Cd5SeTe4 (Cm), S on the Te site (site 2 of 2), site fraction 1/12
functional: HSE06
calculated width of the largest electronic gap close to E_F: 1.389 eV
calculated HOMO-LUMO gap: 1.389 eV
measured: undoped Cd5SeTe4 (alloy, F-43m): band gap 1.43 eV (photoluminescence)

NaSr3RuO6 (R-3c)
functional: r2SCAN
remark: not the ground state
calculated width of the largest electronic gap close to E_F: 1.180 eV
calculated HOMO-LUMO gap: 1.180 eV